Calculated properties

stishovite (SiO2) in P42/mnm, P atom occupying an O lattice site, 1 in 16
functional: PBEsol
substitution energy: 9.80 eV

NiCuAl2 in Cm, (010) surface plane, 5.8 Å film
functional: PBE
mean distance to the nearest neighbour: 2.431 Å
distance between the film's outermost nuclei: 4.388 Å
shortest distance between two atoms: 2.378 Å

Y4CaCdSe8 in F-43m
functional: MACE-MPA-0+D3(BJ) (machine-learned potential)
energy of formation: -1.72 eV per atom

MnGe in P213
functional: PBEsol
spin polarisation near the Fermi level: 8.09 %
largest spin moment on one atom: 1.970 μB
experiment: ordered moment 1.83 μB (B20 cubic, for Mn, 10 K, neutron powder diffraction)

NiTeSe in P3m1, (11-20) surface plane, 5.6 Å film
functional: PBE
remark: doubtful: it includes the strain energy of another functional's geometry
surface energy: 0.57 J/m²

ordered In0.75Ga0.25Te0.25Se0.75 in Cm
functional: HSE06@PBE
computed band gap: 0.85 eV

orthorhombic WTe2, atomically thin sheet, 3 layers
functional: PBE+rVV10L
density of states within about 0.2 eV of the Fermi level: 0.213 states/eV per atom

Ge4SSe3, sheet
functional: revTPSS
ionization potential: 4.29 eV

rock-salt MgSe in Fm-3m
functional: SevenNet-0 (machine-learned potential)
volume: 20.9 Å³ per atom

HfZrO4 in P21/c
functional: HSE06@PBE
computed band gap: 5.76 eV

fluorite-type CoSi2 in Fm-3m, (111) surface plane, 18.4 Å film
functional: PBEsol
surface energy: 1.73 J/m²

LaYAl2O6 in R32
functional: HSE06@PBE
computed band gap: 6.65 eV

Cu2O in Pn-3m, (111) surface plane, 12.2 Å film
functional: PBE0+D3(BJ)
electron affinity: 3.17 eV
experiment: Cu2O (cuprite, Pn-3m): electron affinity 3.1 eV (300 K, approximate value)

GeSiCSn in R3m, (11-20) surface plane, 3.8 Å film
functional: PBE
surface energy: 0.78 J/m²

Cd2SSe in P4/nmm, (100) surface, 6.0 Å film
functional: LDA
work function: 5.25 eV

dwornikite (H2NiSO5)
functional: MACE-MPA-0 (machine-learned potential)
volume: 9.8 Å³ per atom
experiment: volume 9.52 Å³/atom (273 K, diffraction)